Calculated properties

Formula  Symmetry  System  Theory  Remark  Highest optical phonon frequency at Γ [cm⁻¹]  lab value
silica (SiO2)  P21/c  (001)-plane biaxial strain: -3%  DFT (PBEsol)  without LO-TO splitting  1242  unstrained SiO2 (P42/mnm): highest zone-centre phonon 966.2 cm⁻¹ (Raman)
Ba4Ta2O9  P63/m  +1.2% uniaxial strain along [1-100]  DFT (PBEsol)  without LO-TO splitting  786  -
C4H4N6S2  C2/c  at 2 GPa  rVV10  without LO-TO splitting  3183  -
Ta-Co compound TaCo2  Fd-3m  -  r2SCAN meta-GGA  doubtful; without LO-TO splitting  379  -
Ga2AlPS3  Cm  -  MACE-MPA-0 (machine-learned potential)  without LO-TO splitting  466  -
Co2NiGeSi2  P4/mmm  -  MACE-MPA-0 (machine-learned potential)  without LO-TO splitting  339  -
PSb2Te4  R-3m  -  DFT-LDA  without LO-TO splitting  200  -
Cs3KPd2H4  Amm2  -  PET-MAD-S 1.6+D3(BJ) (machine-learned potential)  without LO-TO splitting  1646  -